First-principles data

Task: estimate the MACE-MPA-0 (machine-learned potential) result for cubic Li<sub>3</sub>AsSe<sub>4</sub> in #215 (remark: without LO-TO splitting).
Answer: highest phonon wavenumber at q = 0 (without LO–TO splitting) 312 1/cm

Q: What does PET-OMat-S (machine-learned potential) give for cubic Au<sub>2</sub>Sn<sub>3</sub>Pb in #224 (remark: without LO-TO splitting)?
A: The highest phonon wavenumber at q = 0 (without LO–TO splitting) is 113 1/cm.

Task: estimate the PET-MAD-S 1.6+D3(BJ) (machine-learned potential) result for monoclinic C<sub>20</sub>H<sub>18</sub> in #5 (at 4.5 GPa) (remark: without LO-TO splitting).
Answer: highest phonon wavenumber at q = 0 (without LO–TO splitting) 3224 1/cm

Task: estimate the PET-OMat-S (machine-learned potential) result for Nb2NiSb in P21/m (remark: without LO-TO splitting).
Answer: highest phonon wavenumber at q = 0 (without LO–TO splitting) 260 1/cm

Task: estimate the PET-OMat-S (machine-learned potential) result for orthorhombic Cu<sub>2</sub>AlBSe<sub>4</sub> in #40 (remark: without LO-TO splitting).
Answer: highest phonon wavenumber at q = 0 (without LO–TO splitting) 629 1/cm

Task: estimate the DFT (PBEsol) result for tetragonal Mg<sub>4</sub>Bi<sub>2</sub>N in #139 (remark: without LO-TO splitting).
Answer: highest phonon wavenumber at q = 0 (without LO–TO splitting) 472 1/cm

Q: What does rVV10 give for orthorhombic FeTeMoO<sub>6</sub> in #18 (remark: not the ground state; without LO-TO splitting)?
A: The highest phonon wavenumber at q = 0 (without LO–TO splitting) is 912 1/cm.

Task: estimate the EAM (force field) result for hexagonal MoNi<sub>3</sub> in #194 (remark: without LO-TO splitting).
Answer: highest phonon wavenumber at q = 0 (without LO–TO splitting) 288 1/cm

Q: What does SG4 give for orthorhombic HgZn<sub>2</sub>Te<sub>3</sub> in #44 (remark: without LO-TO splitting)?
A: The highest phonon wavenumber at q = 0 (without LO–TO splitting) is 185 1/cm.

Task: estimate the DFT (PBEsol) result for rhombohedral Ca<sub>4</sub>NiS<sub>6</sub> in #167 (remark: without LO-TO splitting).
Answer: highest phonon wavenumber at q = 0 (without LO–TO splitting) 304 1/cm

Task: estimate the rVV10 result for orthorhombic SbPOCl<sub>8</sub> in #62 (remark: without LO-TO splitting).
Answer: highest phonon wavenumber at q = 0 (without LO–TO splitting) 1090 1/cm

Q: What does MACE-MPA-0 (machine-learned potential) give for CoNi4 in I4/m (remark: without LO-TO splitting)?
A: The highest phonon wavenumber at q = 0 (without LO–TO splitting) is 254 1/cm.

Q: What does PET-OMat-S (machine-learned potential) give for tetragonal CsRbNiH<sub>4</sub> in #119 (remark: without LO-TO splitting)?
A: The highest phonon wavenumber at q = 0 (without LO–TO splitting) is 1773 1/cm.

Task: estimate the PET-OMat-S (machine-learned potential) result for tetragonal La<sub>2</sub>GdAg in #139 (remark: without LO-TO splitting).
Answer: highest phonon wavenumber at q = 0 (without LO–TO splitting) 103 1/cm

Q: What does MACE-MPA-0 (machine-learned potential) give for rhombohedral ordered CaIrSi<sub>0.75</sub>Ge<sub>0.25</sub> in #146 (remark: without LO-TO splitting)?
A: The highest phonon wavenumber at q = 0 (without LO–TO splitting) is 405 1/cm.

Q: What does DFT (PBEsol) give for In2GaAl2P5 in I-4m2 (remark: without LO-TO splitting)?
A: The highest phonon wavenumber at q = 0 (without LO–TO splitting) is 434 1/cm.

Task: estimate the r²SCAN+D3(BJ)-ATM result for monoclinic H<sub>8</sub>NC<sub>3</sub>Cl in #14 (remark: without LO-TO splitting).
Answer: highest phonon wavenumber at q = 0 (without LO–TO splitting) 3136 1/cm

Q: What does SevenNet-l3i5 (machine-learned potential) give for NaGaPH in P63mc (remark: without LO-TO splitting)?
A: The highest phonon wavenumber at q = 0 (without LO–TO splitting) is 1482 1/cm.

Q: What does DFT (PBEsol) give for tetragonal WCo<sub>4</sub>Ga<sub>3</sub> in #123 (remark: without LO-TO splitting)?
A: The highest phonon wavenumber at q = 0 (without LO–TO splitting) is 273 1/cm.

Q: What does MACE-MPA-0 (machine-learned potential) give for tetragonal FePd<sub>2</sub>Al<sub>3</sub> in #123 (remark: without LO-TO splitting)?
A: The highest phonon wavenumber at q = 0 (without LO–TO splitting) is 334 1/cm.

Task: estimate the rVV10 result for rhombohedral C<sub>6</sub>H<sub>18</sub>Cr<sub>2</sub>N<sub>12</sub> in #148 (at 1 GPa) (remark: without LO-TO splitting).
Answer: highest phonon wavenumber at q = 0 (without LO–TO splitting) 3394 1/cm

Q: What does DFT (PBEsol) give for tetragonal NbS<sub>2</sub> in #88 (remark: without LO-TO splitting)?
A: The highest phonon wavenumber at q = 0 (without LO–TO splitting) is 450 1/cm.
In experiments on NbS2 (3-layer polytype, R3m), the highest zone-centre phonon is 450 cm⁻¹ (Raman spectroscopy).

Q: What does DFT (PBEsol) give for tetragonal Sr<sub>4</sub>Bi<sub>2</sub>S in #139 (remark: without LO-TO splitting)?
A: The highest phonon wavenumber at q = 0 (without LO–TO splitting) is 332 1/cm.

Task: estimate the DFT (PBEsol) result for Hf3Pt5 in Pbam (remark: without LO-TO splitting).
Answer: highest phonon wavenumber at q = 0 (without LO–TO splitting) 179 1/cm

Q: What does PET-OMat-S (machine-learned potential) give for MgHg3Se2Te2 in P3m1 (remark: without LO-TO splitting)?
A: The highest phonon wavenumber at q = 0 (without LO–TO splitting) is 250 1/cm.

Q: What does PET-OMat-S (machine-learned potential) give for CdAlSbSe in R3m (remark: without LO-TO splitting)?
A: The highest phonon wavenumber at q = 0 (without LO–TO splitting) is 329 1/cm.

Task: estimate the MACE-MPA-0 (machine-learned potential) result for cubic SnPd4U in F-43m (remark: without LO-TO splitting).
Answer: highest phonon wavenumber at q = 0 (without LO–TO splitting) 259 1/cm

Task: estimate the DFT (PBEsol) result for hexagonal Lu<sub>3</sub>Zn<sub>4</sub>Si<sub>2</sub> in #189 (remark: without LO-TO splitting).
Answer: highest phonon wavenumber at q = 0 (without LO–TO splitting) 320 1/cm

Task: estimate the MACE-MPA-0 (machine-learned potential) result for tetragonal Sc<sub>3</sub>O<sub>4</sub>Br in #123 (remark: without LO-TO splitting).
Answer: highest phonon wavenumber at q = 0 (without LO–TO splitting) 578 1/cm

Q: What does DFT (r2SCAN) give for trigonal BeCd<sub>2</sub>Se<sub>2</sub>Te in #156 (remark: without LO-TO splitting)?
A: The highest phonon wavenumber at q = 0 (without LO–TO splitting) is 506 1/cm.

Q: What does DFT (PBEsol) give for tetragonal Np<sub>2</sub>Rh<sub>2</sub>Al in #127 (remark: without LO-TO splitting)?
A: The highest phonon wavenumber at q = 0 (without LO–TO splitting) is 278 1/cm.

Q: What does hybrid DFT (HSE06) give for tetragonal ScAsS<sub>4</sub> in #82 (remark: doubtful: it relaxed to a cell whose proportions differ from the given one's by over 8%; without LO-TO splitting)?
A: The highest phonon wavenumber at q = 0 (without LO–TO splitting) is 418 1/cm.